Si2N2O (space group I4/mmm), at 4.5 GPa by PBEsol → V/N 11 Å^3/atom; vs expt.: Si2N2O (Cmc21) at ambient pressure: volume = 11.76 Å³/atom (diffraction)
MoCuKN2 (space group P-4m2, tetragonal), -1% uniaxial strain along [100] by SevenNet-l3i5 (machine-learned potential) → V/N 17 Å^3/atom
PbCdSeTe (space group R3m), at 6 GPa by MACE-MPA-0 (machine-learned potential) → V/N 26 Å^3/atom
GeBiSbS4 (space group I-4m2, tetragonal) by r²SCAN → V/N 24 Å^3/atom